First-principles data

Ta<sub>2</sub>Te<sub>3</sub>Se (P-3m1) by HSE06+D3(BJ) => volume 23.5 Å³ per atom
In<sub>2</sub>Ga<sub>2</sub>N<sub>3</sub>Sb (R3m), at a pressure of 16 GPa by r2SCAN+SOC => volume 15.2 Å³ per atom
InGaAl2Sb4 (P-4m2), at 3 gigapascals by PET-OMAD-S+D3(BJ) (machine-learned potential) => volume 27.8 Å³ per atom
rock-salt BaO (Fm-3m), at a pressure of 2 GPa by LDA => volume 19.6 Å³ per atom
Ni<sub>3</sub>AuIn<sub>4</sub> (Im-3m) by PBEsol => volume 16.2 Å³ per atom
MgZr<sub>3</sub>N (Pmmm), -3.6% (100) biaxial strain by PBEsol => volume 17.6 Å³ per atom
FeIr2Rh (I-4m2), at 2 GPa by LDA (remark: doubtful) => volume 12.8 Å³ per atom
Cd<sub>4</sub>ZnS<sub>3</sub>Se<sub>2</sub> (Imm2) by LDA => volume 24.3 Å³ per atom
YTlTeS (C2/m) by PBEsol => volume 28.4 Å³ per atom
Ti<sub>4</sub>TaCo<sub>3</sub> (P4/mmm), [110] axis strained uniaxially by +0.8% by EAM (force field) => volume 15.2 Å³ per atom
MgHg<sub>2</sub>S<sub>3</sub> (Imm2) by r2SCAN => volume 24.8 Å³ per atom
Ti<sub>5</sub>Te (Cmmm), at a pressure of 12 GPa by PET-OMAD-S (machine-learned potential) => volume 15.5 Å³ per atom
Sb3Se2 (R-3m), -3.6% biaxial strain in the (0001) plane by r2SCAN+SOC => volume 27.9 Å³ per atom
Ru2RhAl3 (P4/mmm) by PET-OMat-S (machine-learned potential) => volume 13.5 Å³ per atom
CuMgO2 (No. 67), [010] axis strained uniaxially by -3% by SevenNet-0 (machine-learned potential) => volume 9.7 Å³ per atom
Ni<sub>2</sub>GaAl (P6<sub>3</sub>/mmc) by rSCAN => volume 12.7 Å³ per atom
Sn<sub>3</sub>Ge<sub>2</sub>C (I-4m2), [001] axis strained uniaxially by -1% by LDA => volume 23.4 Å³ per atom
InGa<sub>3</sub>P<sub>2</sub>Sb<sub>2</sub> (P-4m2), -2% (001) biaxial strain by r2SCAN => volume 25.2 Å³ per atom
CaFe<sub>2</sub>Si<sub>2</sub> (I4/mmm) by SCAN+rVV10 => volume 15.3 Å³ per atom
Y<sub>2</sub>CoGe (Amm2) by r2SCAN => volume 21.4 Å³ per atom
PdCu<sub>4</sub> (I4/m), [001] axis strained uniaxially by +1.5% by vdW-DF-C09 => volume 12.1 Å³ per atom; vs expt.: unstrained PdCu4 (P42/m): volume 12.44 Å³/atom (diffraction)
Cu<sub>3</sub>Te<sub>2</sub> (P-3m1) by LDA => volume 18.7 Å³ per atom
Mo<sub>3</sub>Ru (P4/mmm) by r2SCAN => volume 15.2 Å³ per atom
Y<sub>4</sub>Te<sub>3</sub>Se<sub>3</sub>S (C2) by TM => volume 28.7 Å³ per atom
Ba<sub>2</sub>SrCaS<sub>4</sub> (Cmmm) by vdW-DF-C09 => volume 28.8 Å³ per atom
CaAgZnSi<sub>2</sub> (I-4m2), +3% (001) biaxial strain by LDA => volume 18.2 Å³ per atom
TaNb<sub>3</sub>Pt<sub>4</sub> (Fmm2) by PBEsol => volume 15.9 Å³ per atom
Sr<sub>2</sub>Mg<sub>2</sub>Pt<sub>2</sub>Si<sub>3</sub>Ge (C2) by WC => volume 19.5 Å³ per atom
LiAgMgSiSe3Te (P1) by HISS+SOC => volume 25.6 Å³ per atom
NaAlSe<sub>2</sub> (I4/mcm) by LDA => volume 21.4 Å³ per atom; vs expt.: NaAlSe2 (C2/c): volume 24.88 Å³/atom (diffraction)
In<sub>3</sub>NAs<sub>2</sub> (I-4m2) by PBEsol => volume 23.2 Å³ per atom
PdNb2S4Se2 (C2/m) by rev-vdW-DF2 => volume 20.2 Å³ per atom